Formula, Symmetry, System, Theory, Remark, Result, measured
antiperovskite Ca3SnO, -, -, DFT (PBEsol), -, mean atomic volume 22 Å³ per atom, volume 22.59 Å³/atom (diffraction)
HfTiGe2Si2, "C2, #5", uniaxially strained by -0.8% along [001], SevenNet-0 (machine-learned potential), -, mean atomic volume 16 Å³ per atom, -
Hg4TeSe3, P-43m, +3% biaxial strain in the (001) plane, Stillinger-Weber (force field), -, mean atomic volume 30 Å³ per atom, -
Sr2ZrHfO6, "P4/mmm, #123", -, DFT (PBEsol), -, theoretical lowest direct bandgap 3.691 eV, -
3C-GeC, -, -, PET-OMat-S (machine-learned potential), -, mean atomic volume 12 Å³ per atom, -
Fe2CoAl, "P4/mmm, #123", "[110], [001] shear strain component = +3%", MACE-MPA-0 (machine-learned potential), doubtful: it relaxed to a cell whose proportions differ from the given one's by over 8%, energy difference ΔE with respect to the unstrained lattice 4.600 meV/atom; σ_shear 4.099 GPa, -
AuBS2, "P3m1, #156", -, r2SCAN meta-GGA, -, lowest zone-center optical phonon frequency (negative if imaginary) -52.95 1/cm, -
Zr3Mo2WN6, "P3m1, #156", -, SevenNet-l3i5 (machine-learned potential), without LO-TO splitting, maximum zone-center phonon frequency (no LO-TO splitting) 625 1/cm, -
IrCoAl4, "P4/mmm, #123", -, DFT-LDA, -, lowest zone-center optical phonon frequency (negative if imaginary) 128.8 1/cm, -
MoAg, "Cmmm, #65", "-2.4% biaxial strain in (100), no Poisson relaxation", r2SCAN meta-GGA, -, average DOS within approximately ±0.2 eV of the Fermi level 0.616 states/eV per atom; Fermi-surface average of vF 6.289 10⁵ m/s; energy difference ΔE with respect to the unstrained lattice 23.30 meV/atom; average in-plane stress (tensile positive) -10.01 GPa, -
MoSSe, "P3m1, #156", -, GFN1-xTB (tight binding), doubtful: it relaxed to a cell whose proportions differ from the given one's by over 8%, mean atomic volume 19 Å³ per atom, -
MnFePtNi, "Pmmm, #47", "+3% [100] uniaxial strain, lateral dimensions fixed", DFT (PBE), -, mean NN distance 2.668 Å; shortest bond length from Fe to its first coordination sphere 2.668 Å; longest center-to-vertex distance in the Fe coordination polyhedron 2.677 Å, -